When Ni (Fm-3m) is measured, the ordered moment is 0.62 μB (for Ni, neutron scattering). Within rSCAN, gamma-nickel is found to have a density of states within about 0.2 eV of the Fermi energy of 1.248 states/eV per atom, an average Fermi velocity of 3.542 10⁵ m/s, a spin polarization around the Fermi energy of -77.03 % and a largest local magnetic moment (spin contribution) of 0.792 μB.
Within r²SCAN, CuMg4As3 (P-6m2) is found to have a density of states within about 0.2 eV of the Fermi energy of 0.101 states/eV per atom.